First-principles data

[MACE-MPA-0 (machine-learned potential)] H1 Li1 Nb2 O6 in R3, at 1.5 GPa: cell volume per atom = 10.2 A^3/atom
[DFT-PBE] Al2 Cu1 in I4/mmm, uniaxial [100] strain of +1%: cell volume per atom = 14.8 A^3/atom; vs experiment: unstrained Al2 Cu1 (I4/mcm): volume 14.96 Å³/atom (diffraction)
[r²SCAN+D3(BJ)] O8 Sn1 Ti3 in Immm: cell volume per atom = 10.8 A^3/atom
[DFT-PBE] Fe5Ni in Cmmm: cell volume per atom = 11.6 A^3/atom
[DFT-PBE] B20 NiSi in P213: cell volume per atom = 11.6 A^3/atom; vs experiment: NiSi (Pnma): volume 12.09 Å³/atom (diffraction)
[DFT-r2SCAN] hcp Nb in P63/mmc: cell volume per atom = 18.5 A^3/atom; vs experiment: Nb (Im-3m): volume 17.98 Å³/atom (diffraction)
[DFT-PBEsol] InAl3As3Sb in Ima2: cell volume per atom = 25.7 A^3/atom
[optB88-vdW] SnSiGe2 in Fmm2: cell volume per atom = 27.7 A^3/atom
[r²SCAN+rVV10] YPb2TaO6 in Amm2: cell volume per atom = 15.3 A^3/atom
[SevenNet-l3i5 (machine-learned potential)] Ag2 Bi1 O6 P1 in R3, uniaxial [0001] strain of +2.4%: cell volume per atom = 13.5 A^3/atom
[DFT-PBEsol] Ca1 Fe1 Mn1 P2 in I-4m2: cell volume per atom = 14.2 A^3/atom
[PET-OMAD-S (machine-learned potential)] Ge2 Pb3 Sn1 in P3m1: cell volume per atom = 33.6 A^3/atom
[GFN1-xTB (tight binding)] Al2 Ga2 P3 Sb1 in Pm: cell volume per atom = 22.9 A^3/atom
[PBE+D3(BJ)] Se1 Sn1 Te1 in P3m1: cell volume per atom = 26.9 A^3/atom
[DFT-PBE] BiTaO4 in Cmmm: cell volume per atom = 14.5 A^3/atom; vs experiment: BiTaO4 (Pnna): volume 13.72 Å³/atom (diffraction)
[DFT-PBE] tetragonal SrRuO3 in I4/mcm, uniaxial [110] strain of +2%: cell volume per atom = 12.6 A^3/atom; vs experiment: unstrained SrRuO3 (Pnma): volume 12.08 Å³/atom (diffraction)
[DFT-PBE] Si2 Ti1 Zr1 in P21/m, (100) in-plane biaxial strain of -1%: cell volume per atom = 16.2 A^3/atom
[PET-OMAD-S (machine-learned potential)] cubic perovskite SrNbO3 in Pm-3m, -0.5% uniaxial strain along [110]: cell volume per atom = 13.0 A^3/atom; vs experiment: unstrained SrNbO3 (Pnma): volume 13.07 Å³/atom (diffraction)
[revTPSS] Cd2 S1 Se1 in P3m1: cell volume per atom = 27.4 A^3/atom
[DFT (LDA)] ZrTe2 in Cmce: cell volume per atom = 29.6 A^3/atom
[PET-MAD-S 1.6 (machine-learned potential)] Cd1 Pb1 S1 Se1 in R3m: cell volume per atom = 24.6 A^3/atom
[DFT-PBE] Al1 Ga1 P2 in P-4m2, uniaxial [100] strain of -1.5%: cell volume per atom = 20.7 A^3/atom
[PET-MAD-S 1.6 (machine-learned potential)] Al1 Ga4 N5 in I-4m2: cell volume per atom = 11.2 A^3/atom
[CHGNet 0.3.0 (machine-learned potential)] MgCdGa2Al2O8 in Imm2, -2% uniaxial strain along [100]: cell volume per atom = 10.8 A^3/atom